Calculated properties

When AgMgInSe3 (space group P-4) is calculated with HSE06, the calculated least direct gap is 1.61 eV and the calculated band gap with spin-orbit coupling is 1.53 eV.
We ran HSE06+D3 on orthorhombic ZnSnN2 (space group Pna21) and found that its calculated least direct gap is 1.50 eV, its calculated band gap with spin-orbit coupling is 1.50 eV, its density is 6.72 g/cm³ and its energy above competing phases is -49 meV/atom.
We ran HSE06 on TlSbP2S6 (space group P2_1, #4) and found that its calculated least direct gap is 2.68 eV and its calculated band gap with spin-orbit coupling is 2.55 eV. Experiment gives it a band gap of 2.34 eV (powder, diffuse reflectance).
When N3SO2F (space group Cc) is calculated with HSE06, the calculated least direct gap is 6.13 eV.
When perovskite gadolinium chromite is calculated with HSE06, the calculated least direct gap is 4.48 eV and the calculated band gap with spin-orbit coupling is 4.39 eV. As measured, it has a band gap of 3.21 eV (powder, UV-Vis diffuse reflectance) and an optical gap of 3.21 eV (from a Tauc plot for a direct gap, at an unstated temperature, by diffuse reflectance, on a powder).
When Ga20La11SbO48 (space group F222, #22) is calculated with HSE06, the calculated least direct gap is 3.75 eV, the calculated band gap with spin-orbit coupling is 3.66 eV, the density is 6.28 g/cm³ and the energy above competing phases is 18 meV/atom.
We ran HSE06 on gadolinium aluminate perovskite (space group Pnma, #62) and found that its calculated least direct gap is 6.92 eV, its density is 7.45 g/cm³ and its energy above competing phases is -8 meV/atom. In experiments on it, the optical gap is 7.08 eV (host exciton energy) and the density is 7.4 g/cm³ (perovskite, theoretical full density).
When NpHo6O12 (space group R-3, #148) is calculated with HSE06 (remark: 4f levels left out), the calculated least direct gap is 3.84 eV.
We ran HSE06 on zirconium molybdate (ZrMo2O8) (space group P-31c, #163) and found that its calculated least direct gap is 4.62 eV.
We ran HSE06 on Sr3Li4Si2N6 (space group C2/m, #12) and found that its calculated least direct gap is 3.23 eV and its calculated band gap with spin-orbit coupling is 3.21 eV.
We ran HSE06 on beta-germanium nitride (space group P6_3/m, #176) and found that its calculated least direct gap is 3.70 eV and its calculated band gap with spin-orbit coupling is 3.70 eV.
When CoZrF6 (space group R-3) is calculated with HSE06, the calculated least direct gap is 5.16 eV and the calculated band gap with spin-orbit coupling is 5.11 eV.
We ran HSE06 on CdTmCsTe3 (space group Cmcm, #63) (remark: 4f levels left out) and found that its calculated least direct gap is 2.27 eV and its calculated band gap with spin-orbit coupling is 1.94 eV. Experiment gives it a band gap of 2.01 eV (orthorhombic).
We ran r²SCAN+rVV10 on GaInAg2S4 (space group I-4, #82) and found that its calculated least direct gap is 1.14 eV.
When zirconium trisulfide (ZrS3) (space group P2_1/m, #11) is calculated with HSE06, the calculated least direct gap is 2.06 eV. Experiment gives it a smallest direct gap of 2.57 eV (ZrSe3 type, single crystal, E perpendicular to b, optical absorption).
We ran HSE06 on NiRb2O2 (space group I4/mmm, #139) and found that its calculated least direct gap is 4.09 eV.
We ran HSE06 on InBa2O3Br (space group P4/nmm, #129) and found that its calculated least direct gap is 3.81 eV.
When InAgGeS4 (space group I-4, #82) is calculated with HSE06, the calculated least direct gap is 2.63 eV.
We ran HSE06 on GeSeS (space group P21/c) and found that its calculated least direct gap is 2.80 eV and its calculated band gap with spin-orbit coupling is 2.79 eV.
We ran HSE06 on Ba4Au7GaF32 (space group P1) and found that its calculated least direct gap is 4.57 eV and its calculated band gap with spin-orbit coupling is 4.37 eV.
When ScGaO3 (space group P63cm) is calculated with HSE06, the calculated least direct gap is 5.07 eV, the calculated band gap with spin-orbit coupling is 4.98 eV, the density is 4.98 g/cm³ and the energy above competing phases is 3 meV/atom.
We ran HSE06 on Ga2Cs2Sb2O7 (space group P-3m1, #164) and found that its calculated least direct gap is 4.76 eV and its calculated band gap with spin-orbit coupling is 4.66 eV.
When ilmenite cobalt titanate is calculated with HSE06, the calculated least direct gap is 3.77 eV, the density is 5.01 g/cm³ and the energy above competing phases is 11 meV/atom. In the lab, it shows a density of 5 g/cm³.
When Ba6Y2Ga4O15 (space group P2/c) is calculated with HSE06, the calculated least direct gap is 5.38 eV, the calculated band gap with spin-orbit coupling is 5.36 eV, the density is 5.76 g/cm³ and the energy above competing phases is -8 meV/atom.
When GaAgTeSe (space group I2_12_12_1, #24) is calculated with r²SCAN+rVV10, the calculated least direct gap is 0.81 eV.
When CaLu2ZrN4 (space group Cmmm) is calculated with HSE06, the calculated least direct gap is 1.11 eV and the calculated band gap with spin-orbit coupling is 0.99 eV.
When UCd2O5 (space group C2/c, #15) is calculated with HSE06, the calculated least direct gap is 3.91 eV.
When Sc2Rb3Cl9 (space group R-3c, #167) is calculated with HSE06, the calculated least direct gap is 5.31 eV.
We ran HSE06 on In2Mg2S5 (space group P3m1, #156) and found that its calculated least direct gap is 1.56 eV.
We ran HSE06 on SnAu2BaS4 (space group C222_1, #20) and found that its calculated least direct gap is 1.82 eV and its calculated band gap with spin-orbit coupling is 1.40 eV.
When Al2Cu2TeS3 (space group C2, #5) is calculated with HSE06, the calculated least direct gap is 2.44 eV, the calculated band gap with spin-orbit coupling is 2.40 eV, the density is 4.06 g/cm³ and the energy above competing phases is 43 meV/atom.
We ran HSE06 on CdZn3Se4 (space group P-43m) and found that its calculated least direct gap is 2.10 eV. In experiments on CdZn3Se4 (alloy, F-43m), the band gap is 2.46 eV (film, 15 K, photoluminescence).